[GGA-PBE] ordered W₀.₂₅Mo₀.₇₅(110) surface (Cmme, #67), t_film = 6.5 Å: near-Fermi-level density of states (DOS, window half-width ≈ 0.2 eV) = 1.080 states/eV per atom
[PET-OMat-S (machine-learned potential)] Ag₆InSn (P4/mmm, #123), Sb replacing Sn, +3% biaxial strain in the (001) plane, 1/4 doping (remark: doubtful: it relaxed to a cell whose proportions differ from the given one's by over 8%): substitution energy = 0.13 eV
[GGA-PBE] L12 Ni₃Pt: V/N = 12.2 Å³/atom
[MACE-MPA-0 (machine-learned potential)] B2 RhAl (Pm-3m): ΔEf = -1.11 eV/atom [lab value: formation enthalpy -212.7 kJ/mol (powder, direct synthesis calorimetry)]
[HSE] Mg4TeSe3 (R3m): calculated Eg (direct) = 2.371 eV
[GGA-PBE] ScAlO₃(112̄0) surface (R3c, #161), t_film = 7.7 Å: calculated Eg (direct) = 3.728 eV
[SevenNet-l3i5 (machine-learned potential)] CdInAlO₄ (R3m, #160): VRH shear modulus G = 39.40 GPa, E_VRH = 108.7 GPa, elastic constant C11 = 202.6 GPa, elastic constant C12 = 111.0 GPa, elastic constant C13 = 117.1 GPa, elastic constant C33 = 276.7 GPa
[GGA-PBE] Pt₃Se₂Te₄ (Cm, #8): calculated electronic band gap = 0.00 eV
[PW91] In (I4/mmm), (001) surface, 13.7 Å film: work function Φ = 3.94 eV [lab value: In (tetragonal, I4/mmm): work function 4.12 eV]
[SevenNet-0 (machine-learned potential)] GeF₂ (P4₁2₁2, #92): V/N = 17.2 Å³/atom [lab value: GeF2 (P212121): volume 16.73 Å³/atom (diffraction)]
[GGA-PBEsol] CuIr₃ (Pm3̄m, #221): near-Fermi-level density of states (DOS, window half-width ≈ 0.4 eV) = 1.366 states/eV per atom, VRH shear modulus G = 130.6 GPa, E_VRH = 345.2 GPa, frequency of the highest optical mode at Γ in the computed cell = 212.5 cm^-1, direction-averaged Drude plasma frequency = 6.504 eV, directionally averaged resistivity–mean free path product = 5.072 10⁻¹⁶ Ω m²
[PET-OMat-S (machine-learned potential)] InAlPSb (P3m1, #156): V/N = 28.2 Å³/atom
[GGA-PBE] FeMo (Pm-3m): near-Fermi-level density of states (DOS, window half-width ≈ 0.4 eV) = 1.031 states/eV per atom, spin polarisation near the Fermi level = 34.05 %, maximum local spin moment = 2.074 μ_B, ΔH_mix from the Im3̄m end members Mo and Fe = 174.7 meV/atom
[HSE06@PBE] Ge3Si3N8 (P-6), C substituting for N (next to 3 Si), 1 in 16 (remark: doubtful): calculated largest spacing between adjacent energy levels near the Fermi level = 1.861 eV
[GGA-PBEsol] Mg₂CdZn₃Se₆ (P3m1, #156): a-axis lattice constant = 4.097 Å, unit-cell edge length c = 20.28 Å
[GGA-PBEsol] AlBN₂(112̄0) surface (R3m, #160), t_film = 11.4 Å (remark: doubtful: the cells may differ in a second way, such as a distortion that only some of them made, so their differences needn't come from the stated change): surface energy σ = 0.55 J/m^2